BeAs2 (#15), at a pressure of 12 GPa
functional: DFT (PBEsol)
calculated electronic band gap: 0.2 eV

MgNi2Te3 (#182), +1.6% biaxial (0001) strain at constant perpendicular cell length
functional: PBEsol+SOC
calculated electronic band gap: 0.0 eV

HfTa2AlC4 (#1), P1 ordering, 50% unlike pairs
functional: optB88-vdW
calculated electronic band gap: 0.0 eV

CaC2 (#139), at a pressure of 2 GPa
functional: GW (G0W0 from PBE)
calculated electronic band gap: 2.8 eV

2H-ZnS
functional: DD-r2SCANH
calculated electronic band gap: 3.8 eV
experiment: band gap 3.91 eV (2H, 2 K, gap at Gamma)

V6MoFe (#123), (001) biaxial strain, ε = +2.4%
functional: WC
calculated electronic band gap: 0.0 eV

arsenopyrite-type IrN2, under uniaxial strain of +0.5% in the [010] direction
functional: r2SCAN meta-GGA
calculated electronic band gap: 0.4 eV

Pd3Cu2AgIn2 (#160), with the lattice vectors of Pd3Au2AgIn2
functional: HISS
calculated electronic band gap: 0.0 eV

V2CrCo9 (#123)
functional: PBEsol+DMFT
calculated electronic band gap: 0.0 eV

CuCNTe (#186)
functional: DFT (PBEsol)
calculated electronic band gap: 1.4 eV

β-quartz SiO2
functional: GLLB-SC
calculated electronic band gap: 9.8 eV
experiment: SiO2 (phase not stated): band gap 8.8 eV

SrN6 (#11), under uniaxial strain of +1% in the [100] direction
functional: revM11
calculated electronic band gap: 10.3 eV

zircon LuVO4, (001) biaxial strain, ε = -3%
functional: HSE06 hybrid DFT
calculated electronic band gap: 4.5 eV
experiment: unstrained LuVO4 (I41/amd): band gap 3.76 eV (optical absorption)

Mg2Ni (#225)
functional: rSCAN
calculated electronic band gap: 0.0 eV

ordered Ba0.5Sr0.5TiO3 (#123), with the lattice vectors of BaSrZr2O6
functional: r2SCAN meta-GGA
calculated electronic band gap: 1.8 eV
experiment: Ba0.5Sr0.5TiO3 (alloy, Pm-3m): optical gap 3.96 eV (film)

ordered PbZnSe0.5Te1.5 (#156)
functional: r2SCANh
calculated electronic band gap: 1.2 eV

Ba3Be3As2PH3 (#146)
functional: DFT (PBEsol)
calculated electronic band gap: 1.3 eV

BaBiSeS (#160), with the lattice vectors of CaBiSeS
functional: HSE06 hybrid DFT
calculated electronic band gap: 0.0 eV

Cr5Ir (#123), (100) biaxial strain, ε = -1%
functional: PBEsol+DMFT
calculated electronic band gap: 0.0 eV

hexagonal USi2, +3% biaxial (10-10) strain at constant perpendicular cell length
functional: HSE06 hybrid DFT
calculated electronic band gap: 0.0 eV

KAlTe2 (#84), (001) biaxial strain, ε = -3%
functional: evGW0@PBEsol
calculated electronic band gap: 3.5 eV

BaSe6 (#15)
functional: HSE12s
calculated electronic band gap: 0.4 eV

ordered Ba0.5Sr0.5Cl2 (#123), (110) biaxial strain, ε = +2.4%
functional: HSE06 hybrid DFT
calculated electronic band gap: 6.2 eV

1T-NbSe2 (#164), under +1.5% shear between [0001] and [11-20]
functional: GFN1-xTB (tight binding)
calculated electronic band gap: 0.0 eV
experiment: unstrained NbSe2 (P63/mmc): band gap 0 eV (a metal, no gap)

Cd2HgSe2Te (P3m1)
functional: DFT (PBEsol)
calculated electronic band gap: 0.0 eV

SrCu3Ge4O12 (Im-3), on the lattice of SrCu3Sn4O12
functional: r2SCAN meta-GGA
calculated electronic band gap: 0.7 eV

Mg3BN3 (#123), ε = +1.5% along [001], all other strain components zero
functional: evGW0@r2SCAN
calculated electronic band gap: 2.1 eV

AcCd2BiO6 (R3), R3 order with 40% unlike pairs
functional: B1WC
calculated electronic band gap: 2.0 eV

MgAg2MnO4 (#10), (001) biaxial strain, ε = -0.75%
functional: PBEsol+DMFT
calculated electronic band gap: 1.5 eV

Cs2FeBrF6 (#139), under uniaxial strain of +2.4% in the [110] direction
functional: PBEsol+DMFT
calculated electronic band gap: 4.2 eV

TiPtSn (#194), with the lattice vectors of TiPtAl
functional: HSE06 hybrid DFT
calculated electronic band gap: 0.0 eV

Mg2Cu3SbO6 (#167), (10-10) biaxial strain, ε = -0.8%
functional: HSE06 hybrid DFT
calculated electronic band gap: 2.6 eV